DFT results

Compound, Symmetry, experimental value, Theory, Computed electronic band gap [eV]
Cd3MgNaP3, "R3m, No. 160", -, DFT-HSE06, 1.02
BiCuS2, "P3m1, No. 156", BiCuS2 (Pnma): band gap = 1.65 eV (approximate value), DFT-HSE06, 1.05
InK3P2, "Ibam, No. 72", -, DFT-r2SCAN, 1.23
Tl4HgSe3, Ibam, -, DFT-HSE06, 0.55
AuTeBr7, P-1, -, r2SCAN+rVV10, 1.38
GaO6Sr2Ta, "R-3, No. 148", -, DFT-HSE06, 5.79
AlI6MgNa, "P-1, No. 2", -, DFT-HSE06, 3.76
Ca2Co3NaO9, "P-3c1, No. 165", -, DFT-r2SCAN, 0.00
BIBO (B3BiO6), -, band gap = 4.55 eV (single crystal), DFT-HSE06, 5.42
FeScSi, "Pnma, No. 62", -, DFT-PBEsol, 0.00
Br3CdIn, "Cmcm, No. 63", -, DFT-HSE06, 3.18
hexagonal Bi2Ge2Te5, -, -, HSE06 with spin-orbit coupling, 0.23
ZnGaAsTe, R3m, -, HSE06 with spin-orbit coupling, 0.53
C3TaVW4, "Cm, No. 8", -, DFT-r2SCAN, 0.00
COS, "R3m, No. 160", -, r2SCAN+rVV10, 5.03
Cs2O5Sb2, "P4/nmm, No. 129", -, DFT-HSE06, 3.52